{"formula": "Ag₂Ga₂Se₃Te", "sg": "C2", "xc": "r²SCAN+rVV10", "E_f [eV per atom]": -0.45}
{"formula": "ilmenite CdTiO3", "sg": "R-3", "xc": "r2SCAN", "E_f [eV per atom]": -2.55, "experiment": "formation enthalpy -1231 kJ/mol (298 K, Barin's thermochemical tables)"}
{"formula": "HgSeSn", "sg": "P3m1", "xc": "r²SCAN+rVV10", "E_f [eV per atom]": -0.24}
{"formula": "AsCuLi₂", "sg": "P6₃/mmc", "xc": "r2SCAN", "E_f [eV per atom]": -0.59}
{"formula": "Na(H3PO4)(HSO4)", "sg": "P21", "xc": "r²SCAN+rVV10", "E_f [eV per atom]": -1.65}
{"formula": "F₇MoSr", "sg": "P2₁", "xc": "r²SCAN+U", "E_f [eV per atom]": -3.22}
{"formula": "Ca₃O₆U", "sg": "R3̄", "xc": "r2SCAN", "E_f [eV per atom]": -3.42, "experiment": "Ca3O6U (phase not stated): formation enthalpy -3.4258 eV/atom (298.15 K, solution calorimetry)"}
{"formula": "CCl₂Eu₂N₂", "sg": "C2/m", "xc": "r2SCAN", "E_f [eV per atom]": -1.76}
{"formula": "delafossite CoPdO2", "sg": "R-3m", "xc": "r²SCAN+U", "E_f [eV per atom]": -1.00}
{"formula": "Cu₂Se₂SiTe₂Zn", "sg": "C2", "xc": "r2SCAN", "E_f [eV per atom]": -0.34}
{"formula": "CdHgO₂", "sg": "R3̄m", "xc": "r2SCAN", "E_f [eV per atom]": -0.85}
{"formula": "LuO₃Rh perovskite", "xc": "r2SCAN", "E_f [eV per atom]": -2.41, "experiment": "formation enthalpy -1180 kJ/mol (at 298 K, by a solid-electrolyte electrochemical cell)"}